trigonal Pb₂SeTe (P3m1) by HSE06 => calculated smallest direct gap 1.482 eV, elastic constant C11 41.32 GPa, elastic constant C12 45.16 GPa, elastic constant C13 10.05 GPa, elastic constant C33 51.41 GPa, elastic constant C44 9.21 GPa [lab value: PbSe0.5Te0.5 (alloy, Fm-3m): band gap 0.3 eV (300 K, optical gap)]
trigonal Pb₃Nb₂TiO₉ (P-3m1) by PBEsol+DMFT => largest lasting moment of a d shell in the paramagnet 0.201 μB, largest instantaneous moment of a d shell 1.472 μB, mass enhancement of the quasiparticles 1.232
orthorhombic TiWMoCo (Imm2), +0.5% uniaxial strain along [010] by HSE06 => density of states within about 0.2 eV of the Fermi level 0.566 states/eV per atom, spin polarisation near the Fermi level 29.32 %, largest spin moment on one atom 1.936 μB, energy relative to the unstrained cell 0.268 meV/atom, uniaxial stress, positive in tension 1.320 GPa
SnTe2 (P63mc), -3% uniaxial strain along [0001] by rev-vdW-DF2 (remark: doubtful: it relaxed to a cell whose proportions differ from the given one's by over 8%) => density of states within about 0.2 eV of the Fermi level 0.590 states/eV per atom, energy relative to the unstrained cell 3.924 meV/atom, uniaxial stress, positive in tension -1.387 GPa